Measurements on bulk Pb4Pt (tetragonal, related to C16, P4/nbm) find a band gap of 0 eV (a metal, no gap). Within GGA-PBE, Pb4Pt(101) in P4/nbm (6.7 Å slab) is found to have a calculated band gap of 0.00 eV.
GaInSSe in R3m was studied in PBE+D3(BJ), where its elastic constant C13 equals 12.79 GPa, its elastic constant C33 equals 37.51 GPa and its elastic constant C44 equals 11.42 GPa.
CoF6K2Na in F-43m was studied in GGA-PBEsol (remark: doubtful), where its density of states within about 0.4 eV of the Fermi level equals 0.441 states/eV per atom and its spin polarisation near the Fermi level equals -77.87 %.
Within DFT-LDA, a neutral Zr vacancy (VZr) in MoTe4Zr in P21/m (vs. pure elements, 24 atoms/cell) (remark: doubtful: it includes the strain energy of another functional's geometry) is found to have a formation energy of 4.52 eV.
Within GGA-PBEsol, a neutral Se vacancy (VSe) (6-fold site) in a sheet of Sc2Se2Te (35 atoms/cell) (remark: doubtful) is found to have an ionization energy of 5.30 eV.
Within r2SCAN meta-GGA, alpha-nickel(II) sulfide(11-20) in P63/mmc (6.8 Å slab) is found to have a density of states within about 0.4 eV of the Fermi level of 0.897 states/eV per atom.
I2SSb2Se in P21/m was studied in r²SCAN+rVV10 (remark: doubtful: it includes the strain energy of another functional's geometry), where its formation energy equals -0.52 eV/atom.
Within GGA-PBE, L10 AgAu is found to have a volume of 17.8 Å³/atom.
A nanosheet of As3Cl3Mn2P2 in P31m (number of layers: 2) was studied in GGA-PBEsol, where its density of states within about 0.2 eV of the Fermi level equals 0.235 states/eV per atom, its spin polarisation near the Fermi level equals 2.63 % and its largest spin moment on one atom equals 3.873 μB.
Pb at the Li position (PbLi) in LiNaNb2O6 in R3 (substitution level 1/4) was studied in RPBE (remark: doubtful: it includes the strain energy of another functional's geometry), where its substitution energy equals 2.92 eV.
A neutral Te-on-Mo antisite (TeMo) in MoS2Te2W in P-6m2 (vs. pure elements, 24 atoms/cell) was studied in DFT-LDA (remark: doubtful: it includes the strain energy of another functional's geometry), where its formation energy equals 3.64 eV.
In experiments on Mo (Im-3m), the mean surface energy is 3 J/m². molybdenum(111) in Im-3m (3.6 Å slab) was studied in PET-MAD-S 1.6 (machine-learned potential), where its surface energy equals 3.22 J/m2.
CuPt-ordered GaInSb2 in R3m was studied in PET-MAD-S 1.6+D3(BJ) (machine-learned potential), where its formation energy equals -0.19 eV/atom.
SeS in C2 was studied in GGA-PBEsol, where its lattice constant a equals 11.95 Å.
As measured, PbO (P4/nmm) has a bulk modulus of 23.1 GPa (powder, high-pressure X-ray diffraction). Within PET-OMat-S+D3(BJ) (machine-learned potential), α-lead(II) oxide in P4/nmm is found to have a bulk modulus of 29 GPa.
Within GGA-PBEsol, Ge2Si3Sn(11-20) in P3m1 (H-terminated 8.1 Å slab) is found to have an electron affinity of 3.44 eV.